* PtIrNi$_2$Si$_4$ (Pm, #6): r²SCAN mean density of states in a window of roughly ±0.2 eV centred on E$_F$ 0.229 states/eV per atom
* SnGeSi2O8 (Pmmm), +1.5% shear strain between [100] and [001]: RPBE conduction-band effective mass 0.28 m0
* ScNbO$_4$ (I$\bar{4}$m2, #119): PBE harmonic average of the effective mass of holes over crystal directions 1.786 m0
* sphalerite (ZnS), -1% (111) biaxial strain: Stillinger-Weber (force field) V/N 19.6 Å^3/atom [experimental value: unstrained ZnS (F-43m): volume = 19.09 Å³/atom (diffraction)]
* InGaNAs (R3m, #160), -1% (11$\bar{2}$0) biaxial strain: LDA V/N 18.0 Å^3/atom
* Al5BN6 (P3m1), at 7.5 GPa: r²SCAN relative volume variation -3.098 %
* BaCaFe$_2$O$_6$ (P4/mmm, #123), AFM stacking of FM (001) layers: PBEsol unit cell dimension a 3.851 Å, unit-cell edge length c 7.528 Å, density 5.729 g/cm^3, mean NN distance 2.044 Å
* Cs$_3$As (Fm$\bar{3}$m, #225): r²SCAN ΔE$_f$ -0.40 eV/atom
* Cd$_3$ZnS$_4$ (P$\bar{4}$3m, #215), -0.5% (001) biaxial strain: Stillinger-Weber (force field) V/N 23.4 Å^3/atom
* In$_2$GaAs$_2$Sb (Cm, #8), +1.6% equibiaxial strain in (100), other strain components zero: PET-OMat-S (machine-learned potential) elastic strain energy 5.100 meV/atom, mean biaxial stress (tension positive) 1.654 GPa
* alpha-Ti (P6$_3$/mmc, #194), +2.4% (0001) biaxial strain: PBE wavenumber of the lowest-lying optical phonon at the Brillouin zone centre (negative if imaginary) 133.2 cm⁻¹
* Pb$_2$Si$_3$C$_3$Sn$_2$ (P3m1, #156): WC mean density of states in a window of roughly ±0.2 eV centred on E$_F$ 0.323 states/eV per atom
* CuI (P3m1), -1% biaxial strain in the (0001) plane: PBE+D3(BJ) conduction-band effective mass 0.21 m0 [experimental value: unstrained CuI (F-43m): electron mass = 0.3 m_e (quoted handbook value)]
* SiPb (P6$_3$mc, #186): PBE mean density of states in a window of roughly ±0.2 eV centred on E$_F$ 0.073 states/eV per atom
* NaLaMn2O6 (P4/mmm), spins ferromagnetic: LDA net magnetic moment μ 0.60 μB per atom
* Sc$_3$NbN$_4$ (Pm$\bar{3}$m, #221): PBEsol mean density of states in a window of roughly ±0.2 eV centred on E$_F$ 0.204 states/eV per atom, shear modulus (VRH average) 184.3 GPa, Young's modulus E in the Hill approximation 443.2 GPa, elastic modulus C$_{11}$ 526.4 GPa, elastic modulus C$_{12}$ 109.2 GPa, elastic modulus C$_{44}$ 169.6 GPa
* PtNi$_3$Al$_4$ (R3, #146), at p = 3 GPa: CHGNet 0.3.0 (machine-learned potential) V/N 12.9 Å^3/atom
* ZnCl$_2$ (R$\bar{3}$m, #166): LDA calculated minimum direct band gap 3.977 eV
* Ru$_2$FeNi (C2/m, #12), +2.4% equibiaxial strain in (001), other strain components zero: PBEsol mean NN distance 2.588 Å, minimum distance from Fe to its nearest neighbors 2.591 Å, longest Fe–X distance (X = first-shell neighbor) 2.654 Å
* Na$_4$SnO$_4$ (P$\bar{1}$, #2): PBE calculated electronic band gap 2.09 eV
* Sn$_2$GeSe$_3$ (P$\bar{3}$m1, #164), +3% (10$\bar{1}$0) biaxial strain: PBE elastic strain energy 13.38 meV/atom, mean biaxial stress (tension positive) 2.617 GPa
* Cs$_2$TiCl$_6$ (Fm$\bar{3}$m, #225), at p = 2 GPa: r²SCAN conduction-band effective mass 2.53 m0
* PbSi$_3$Ge$_4$ (Cm, #8): PET-MAD-S 1.6 (machine-learned potential) V/N 23.7 Å^3/atom
* NbWO4 (Pmn21), +3.6% biaxial strain in the (001) plane: r²SCAN mean density of states in a window of roughly ±0.4 eV centred on E$_F$ 0.455 states/eV per atom